DFT results

When normal spinel Mg2TiO4 [Fd-3m] (at 10 GPa) is calculated with GLLB-SC, the computed band gap is 7.28 eV.
When Zr2TaCo3 [Cm, No. 8] is calculated with WC, the density of states within about 0.4 eV of the Fermi level is 0.982 states/eV per atom, the spin polarisation near the Fermi level is -13.38 % and the largest spin moment on one atom is 1.067 μB.
When Zn2SSe [F-43m] is calculated with HSE (remark: doubtful: it includes the strain energy of another functional's geometry), the energy relative to the R3m order is -0.054 meV/atom.
When VZn2Ge [P4/mmm] is calculated with r²SCAN, the net moment is 0.41 μB/atom.
When ZnB4Ge [Pmmm, No. 47] is calculated with PET-OMat-S (machine-learned potential), the volume is 9.8 Å³/atom.
When diphosphorus trioxide (P2O3) [P-3m1, No. 164] (at p = 3 GPa) is calculated with GGA-PBEsol, the density of states within about 0.2 eV of the Fermi level is 0.140 states/eV per atom.
When HgZnSTe [R3m, No. 160] ([11-20] axis strained by +1.5%, remaining dimensions unchanged) is calculated with GGA-PBE, the energy relative to the unstrained cell is 0.916 meV/atom and the uniaxial stress, positive in tension is 0.814 GPa.
We ran GGA-PBE on CrMoN2 [P-3m1, No. 164] ((0001) biaxial strain, ε = +2.4%) (remark: doubtful) and found that its lattice constant a is 2.864 Å, its lattice constant c is 5.331 Å, its density is 7.715 g/cm³, its mean distance to the nearest neighbour is 2.096 Å, its shortest distance from N to its first shell of neighbours is 2.067 Å and its longest distance from N to its first shell of neighbours is 2.184 Å.
We ran GGA-PBEsol on FeCo3 [Pmmm] and found that its net moment is 1.80 μB/atom.
When L12-ordered Au3Ag is calculated with PET-OMAD-S (machine-learned potential), the energy of formation is -0.04 eV/atom.
When defect chalcopyrite cadmium gallium selenide is calculated with GGA-PBE, the mean electron mass is 0.14 m_e. Experimentally, it has an electron mass of 0.14 m_e (single crystal, 13 K, analysis of measured exciton spectra).
We ran rVV10 on GaB2N2P [Cm] and found that its energy of formation is -0.40 eV/atom.
We ran rev-vdW-DF2 on WVSeTe3 [P3m1, No. 156] and found that its volume is 24.0 Å³/atom.
When RuCoPdSi6 [Imm2, No. 44] is calculated with PET-OMat-S (machine-learned potential), the shear modulus (Hill average) is 56.05 GPa, the Young's modulus (Hill average) is 148.8 GPa, the Poisson's ratio (Hill average) is 0.328, the longitudinal speed of sound in a polycrystal is 6.284 km/s, the transverse speed of sound in a polycrystal is 3.182 km/s and the elastic Debye temperature is 435.5 K.
When a sheet of HgNiCl4 is calculated with HSE, the net moment is 0.33 μB/atom.
We ran GGA-PBE on Fe2Co2PtNi [Amm2] and found that its net moment is 1.68 μB/atom.
When TiCoSi [P-62m, No. 189] ((0001) biaxial strain, ε = -3%) is calculated with GGA-PBEsol, the lattice constant a is 5.785 Å, the lattice constant c is 3.790 Å, the density is 6.116 g/cm³, the mean distance to the nearest neighbour is 2.357 Å, the shortest distance from Co to its first shell of neighbours is 2.244 Å and the longest distance from Co to its first shell of neighbours is 2.928 Å.
When Sr3V2TlO8 [Aem2, No. 39] is calculated with r²SCAN, the computed gap between filled and empty bands at the mesh's k-points, which can be wider than the band gap (0 if under 0.1 eV) is 0.00 eV.
When Ti2Mo2S3Se5 [P3m1, No. 156] is calculated with GFN1-xTB (tight binding) (remark: doubtful: it relaxed to a cell whose proportions differ from the given one's by over 8%; without LO-TO splitting), the top optical phonon is 355 cm-1.
We ran GGA-PBEsol on ScVAs2 [R-3m, No. 166] ((0001) biaxial strain, ε = +1.6%) and found that its strain normal to the (0001) plane is -1.544 %.
When BaAlSn [P-6m2] is calculated with vdW-DF2 (remark: without LO-TO splitting), the top optical phonon is 266 cm-1.
When WO3 [P-421m] is calculated with GGA-PBEsol, the energy of formation is -2.21 eV/atom. Experiment gives WO3 (monoclinic, P21/c) a formation enthalpy of -842.7 kJ/mol (298 K).
We ran r²SCAN on bismuth-I ([1-100] axis strained by +3%, remaining dimensions unchanged) (remark: doubtful) and found that its density of states within about 0.2 eV of the Fermi level is 0.059 states/eV per atom.
When hexagonal FeGe [P6/mmm] (no spin) is calculated with GGA-PBEsol (remark: doubtful), the density of states within about 0.4 eV of the Fermi level is 1.519 states/eV per atom.
We ran PET-OMat-S+D3(BJ) (machine-learned potential) on Al6N5P [P-6m2, No. 187] and found that its volume is 16.6 Å³/atom.
We ran GGA-PBEsol on GaAlAs2 [Pmn2_1, No. 31] and found that its shear modulus (Hill average) is 40.02 GPa, its Young's modulus (Hill average) is 101.0 GPa, its Poisson's ratio (Hill average) is 0.261, its Vickers hardness (empirical estimate) is 6.043 GPa and its longitudinal speed of sound in a polycrystal is 5.256 km/s.
When c-boron phosphide ((111) biaxial strain, ε = -1.5%) is calculated with GGA-PBEsol, the lowest optical phonon at the zone centre (negative if imaginary) is 820.2 cm⁻¹, the mean electronic relative permittivity is 9.339, the long-wavelength refractive index (mean over directions) is 3.056 and the birefringence (extraordinary less ordinary index) is 0.030. Experimentally, unstrained BP (zinc-blende, F-43m) has an electronic permittivity of 8.2. Experimentally, unstrained BP (zincblende, F-43m) has a refractive index of 3.1 (visible range).
When 2H-WSSe is calculated with GFN1-xTB (tight binding), the volume is 17.8 Å³/atom.
We ran PET-OMat-S+D3(BJ) (machine-learned potential) on beta-Ge3N4 [P63/m] (-0.75% uniaxial strain along [1-100]) and found that its volume is 12.5 Å³/atom.
We ran GGA-PBE on Ta2MoZn [Fm-3m] and found that its volume is 16.7 Å³/atom.
When Fe4Co3Pd [Im-3m, No. 229] (uniaxially strained by +3% along [111]) is calculated with DFT-LDA, the net moment is 2.03 μB/atom.
We ran GW (G0W0 from PBE) on InGaAlP3 [Imm2, No. 44] ((001) biaxial strain, ε = +2%) and found that its computed smallest direct gap is 1.953 eV.